{"formula": "Eu9MgB20O41S2", "sg": "P63/m", "xc": "RPBE", "remark": "it relaxed far from the starting structure", "net magnetization [μB/atom]": 0.78}
{"formula": "monoclinic lanthanum vanadate", "case": "r2SCAN-optimized structure", "xc": "DD-RSH-CAM with spin-orbit coupling", "calculated direct band gap [eV]": 6.80}
{"formula": "tungsten violet oxide (W₁₈O₄₉)", "sg": "P2/m", "xc": "GGA-PBEsol", "spin moment per W atom [Bohr magnetons]": 0.00}
{"formula": "cyanospinel zinc potassium cyanide", "xc": "PBE+D3", "elastic stiffness c33 [GPa]": 25.2, "elastic stiffness c44 [GPa]": 3.1, "elastic stiffness c66 [GPa]": 3.1}
{"formula": "Cs3Nb2AsSe11", "sg": "Cc", "xc": "optB86b-vdW", "average volume per atom [Å^3/atom]": 31.0, "measured": "volume 31.08 Å³/atom (diffraction)"}
{"formula": "barium manganese arsenide (BaMn₂As₂)", "sg": "I4/mmm", "xc": "GGA-PBE", "spin moment per Mn atom [Bohr magnetons]": 3.38, "measured": "ordered moment 3.9 μB (ThCr2Si2 type, for Mn)"}
{"formula": "rock-salt strontium telluride", "sg": "Fm-3m", "xc": "revTPSS", "formation energy from the elements [eV/atom]": -1.85}
{"formula": "Heusler Ni₂MnSn", "xc": "B3LYP", "formation energy from the elements [eV/atom]": -0.23, "measured": "formation enthalpy -118.8 kJ/mol, or -0.3078 eV/atom (298 K, direct reaction calorimetry)"}
{"formula": "chromium difluoride (CrF₂)", "sg": "P2₁/c", "xc": "r2SCAN+D3", "remark": "D3 may have made this false", "net magnetization [μB/atom]": 1.33}
{"formula": "iron pyrite (FeS₂)", "xc": "optB88-vdW", "formation energy from the elements [eV/atom]": -0.63, "measured": "formation enthalpy -171.54 kJ/mol (pyrite, 298 K)"}
{"formula": "orthorhombic calcium silicon nitride", "xc": "PBE+D3", "average volume per atom [Å^3/atom]": 12.0, "measured": "volume 12.11 Å³/atom (150 K, diffraction)"}
{"formula": "iridarsenite (iridium diarsenide)", "sg": "P2₁/c", "xc": "optB88-vdW", "formation energy from the elements [eV/atom]": -0.45}
{"formula": "beryllonite (sodium beryllium phosphate)", "xc": "HSEsol", "calculated direct band gap [eV]": 7.65}
{"formula": "magnesium bromide (MgBr₂)", "sg": "P-3m1", "xc": "optB86b-vdW", "formation energy from the elements [eV/atom]": -1.55, "measured": "formation enthalpy -123.7 kcal/mol (CdI2 type, 298 K)"}
{"formula": "NaBa₂Cu₃S₅", "sg": "C2/m", "xc": "PBE0", "cell parameter a [Å]": 16.597, "unit-cell parameter b [Å]": 5.552, "unit-cell edge length c [Å]": 10.385, "angle between the a and c axes [deg]": 98.47}
{"formula": "yttrium aluminum garnet (Y₃Al₅O₁₂)", "xc": "GGA-PBEsol", "cell parameter a [Å]": 11.996, "measured": "a = 12.02 Å (garnet)"}
{"formula": "scheelite-type lead(II) tungstate", "sg": "I4₁/a", "xc": "r2SCANh", "average volume per atom [Å^3/atom]": 15.0, "measured": "volume 14.99 Å³/atom (290 K, diffraction)"}
{"formula": "tantalum metal (Ta)", "sg": "Im-3m", "xc": "AM05", "sound velocity, longitudinal [km/s]": 4.19, "shear wave velocity [km/s]": 2.00, "θ_D [K]": 257, "measured": "longitudinal speed of sound 4.1 km/s (polycrystal, 293 K), transverse speed of sound 2090 m/s (isotropic, derived from tabulated elastic moduli), Debye temperature 240 K (low-temperature value)"}
{"formula": "chalcopyrite cadmium silicon phosphide", "xc": "BLYP", "effective isotropic shear modulus μ [GPa]": 39.1, "orientation-averaged Young's modulus [GPa]": 97.3, "isotropic Poisson's ratio": 0.245, "elastic stiffness c11 [GPa]": 104, "elastic stiffness c12 [GPa]": 41.7, "elastic stiffness c13 [GPa]": 47.5}
{"formula": "KSb₅S₈", "sg": "Pc", "xc": "optB86b-vdW", "formation energy from the elements [eV/atom]": -0.46}
{"formula": "Bi₂I₄O₁₃", "sg": "P2₁2₁2₁", "xc": "r2SCAN+rVV10, corrected for spin-orbit coupling", "formation energy from the elements [eV/atom]": -0.61}
{"formula": "TiCoSn", "sg": "F-43m", "xc": "DFT-LDA", "average volume per atom [Å^3/atom]": 16.4, "measured": "volume 17.97 Å³/atom (diffraction)"}
{"formula": "nickel monoboride (NiB)", "sg": "Cmcm", "xc": "B3LYP", "formation energy from the elements [eV/atom]": -0.13, "measured": "formation enthalpy -46 kJ/mol (quoted from thermochemical reference data)"}
{"formula": "MnBr2", "sg": "P-3m1", "xc": "BLYP", "remark": "it relaxed far from the starting structure; in its own antiferromagnetic order", "net magnetization [μB/atom]": 0.00}
{"formula": "hcp lutetium", "xc": "OFR2", "bulk modulus K [GPa]": 50, "measured": "bulk modulus 47.6 GPa (CRC handbook value)"}
{"formula": "tetragonal thallium monosulfide", "sg": "I4/mcm", "case": "lattice parameters and atomic positions from r2SCAN+rVV10", "xc": "HSE06 with spin-orbit coupling", "calculated band gap E_g [eV]": 1.04, "measured": "band gap 0.9 eV"}
{"formula": "BSb", "sg": "F-43m", "xc": "vdW-DF3-opt2", "formation energy from the elements [eV/atom]": 0.38}
{"formula": "L21-Ni₂TiAl", "xc": "vdW-DF3-opt2", "net magnetization [μB/atom]": 0.00}
{"formula": "gamma-cuprous bromide", "sg": "F-43m", "xc": "r2SCAN+D4", "remark": "without LO-TO splitting", "highest Γ-point phonon frequency [cm^-1]": 139, "measured": "highest zone-centre phonon 135 cm⁻¹ (77 K, inelastic neutron scattering)"}
{"formula": "pyrite-type osmium ditelluride", "xc": "revTPSS", "formation energy from the elements [eV/atom]": -0.06}
{"formula": "monoclinic Berthollet's salt", "xc": "optB88-vdW", "formation energy from the elements [eV/atom]": -0.87, "measured": "formation enthalpy -397.7 kJ/mol (298.15 K, National Bureau of Standards evaluation of thermochemical measurements)"}
{"formula": "Ti2SnC MAX phase", "sg": "P63/mmc", "xc": "r2SCAN+rVV10", "cell parameter a [Å]": 3.155, "unit-cell edge length c [Å]": 13.696, "measured": "a = 3.163, c = 13.679 Å (211 MAX phase)"}